How well do first-principles methods describe BaSbTe3 (P212121)?

Volume: calculated: r2SCAN+rVV10 35.54 Å³/atom; DFT-HSE06 36.73 Å³/atom; HSEsol 34.62 Å³/atom; DFT-r2SCAN 36.86 Å³/atom | expt.: 35.51 Å³/atom (diffraction)